When Ba2BiNbO6 in C2/m (+1.6% uniaxial strain along [001], other dimensions held) is calculated with GW (G0W0@r2SCAN), the calculated VBM–CBM gap is 3.0 eV. When Ba2BiNbO6 (double perovskite, R-3) is measured, the band gap is 2.8 eV (film, 300 K, UV-vis-NIR absorption).